Simulation summary

MACE-MPA-0 (machine-learned potential) predicts that LaRhGe3 (I4mm) (+1.2% biaxial strain in the (110) plane) has a strain energy of 2.837 meV per atom and a mean in-plane normal stress in the tension-positive convention of 1.857 GPa.
LAK gives monoclinic Pt2PdNiSi4 (Pm) a density of states N(E) averaged over approximately EF ± 0.2 eV of 0.269 states/eV per atom.
When GeSe (orthorhombic, Pnma) at ambient pressure is measured, the density is 5.6 g/cm³ (298 K). r2SCAN meta-GGA gives hexagonal GeSe (P6_3mc) (at 2 GPa) a mass per unit volume of 4.649 g/cm³, a mean NN distance of 2.567 Å and a smallest separation between any germanium atom and another atom of 2.567 Å.
Experiment gives ThO2 (Fm-3m) a volume of 14.63 Å³/atom (diffraction). vdW-DF-cx gives ThO2 (Fm-3m) a volume of 14.4 Å³ per atom.
PET-OMAD-S+D3(BJ) (machine-learned potential) gives trigonal Cd4Zn2S3Se3 (P3m1) (shear strain of +3% between the [11-20] and [0001] directions) a strain energy of 1.089 meV per atom and a shearing stress (τ) of 0.484 GPa.
MACE-MPA-0 (machine-learned potential) gives Hg2SSe (P-4m2) (+1% biaxial strain in the (001) plane) (remark: without LO-TO splitting) a highest optical phonon frequency at Γ of 198 cm⁻¹.
r2SCAN meta-GGA predicts that cubic AlSb (F-43m) (ε_biax = +3% in the (001) plane) has a strain energy of 13.70 meV per atom and a mean in-plane normal stress in the tension-positive convention of 2.423 GPa.
PET-MAD-S 1.6 (machine-learned potential) gives rhombohedral InGaAsSb (R3m) (ε_biax = -1.5% in the (0001) plane) a volume of 28.2 Å³ per atom.
In the lab, unstrained SnO2 (rutile, P42/mnm) shows a highest zone-centre phonon of 779.2 cm⁻¹ (powder, Raman). PBE+SOC gives rutile SnO2 (shear strain of +0.75% between the [100] and [001] directions) (remark: without LO-TO splitting) a highest optical phonon frequency at Γ of 706 cm⁻¹.
DFT (PBEsol) gives monoclinic ScAl3N4 (C2/m) a mass per unit volume of 3.553 g/cm³, a mean NN distance of 1.932 Å, a lattice parameter a of 10.33 Å, a lattice parameter b of 3.377 Å, a length of lattice vector c of 10.35 Å and an angle β between the conventional lattice vectors a and c of 109.7 deg.
PET-OMat-S (machine-learned potential) predicts that rhombohedral Sc2InGaO6 (R3) (ε_biax = -1.5% in the (0001) plane) has a volume of 11.6 Å³ per atom.
DFT-LDA gives orthorhombic PtNiGeSi (Pmn2_1) (shear strain of +2.25% between the [100] and [010] directions) (remark: doubtful: it includes the strain energy of another functional's geometry) a strain energy of 1.702 meV per atom.